compound & space group & system & expt. & theory & remark & result \\
\hline
titanium niobium oxide (TiNbO₄) & No. 119 & - & - & TPSS & - & density of states within about 0.2 eV of the Fermi energy 0.522 states/eV per atom; spin polarization near EF 73.61 %; largest local magnetic moment (spin contribution) 0.472 μB \\
WMoS₃Te & No. 156 & - & - & PBE+D3(BJ) & - & volume 19 A^3/atom \\
yttrium molybdenum nitride (YMo₄N₅) & No. 123 & - & - & DFT-PBEsol & - & a 7.324 angstrom; length of lattice vector c 3.273 angstrom; crystal density 5.133 g/cm³; average nearest-neighbor distance ⟨dNN⟩ 1.930 angstrom; shortest Mo nearest-neighbour distance 1.881 angstrom; maximum first-shell Mo–neighbour separation r_max 1.941 angstrom \\
strontium manganese arsenide (SrMn₂As₂) & No. 164 & ferromagnetically ordered & SrMn2As2 (trigonal CaAl2Si2-type, P-3m1): ordered moment 3.6 μB (for Mn, neutron diffraction) & DFT-HSE06 & - & largest local magnetic moment (spin contribution) 4.123 μB \\
Pb2RuNbO6 & P4/mmm & +2% biaxial strain in the (001) plane, other dimensions held & - & DFT-PBE & - & net magnetic moment μ 0.1 Bohr magnetons per atom \\
SnGe₂WO₈ & No. 35 & - & - & PET-MAD-S 1.6 (machine-learned potential) & without LO-TO splitting & highest Γ-point phonon frequency 781 cm^-1 \\
K₂CdF₂I₂ & No. 123 & - & - & r²SCAN+D3(BJ) & - & a 4.640 angstrom; length of lattice vector c 9.768 angstrom; crystal density 3.809 g/cm³; average nearest-neighbor distance ⟨dNN⟩ 2.644 angstrom \\
intermetallic MnFe₂Pt₄Pd₅ & No. 47 & - & - & LAK & doubtful: it includes the strain energy of another functional's geometry & formation enthalpy -0.2 eV/atom \\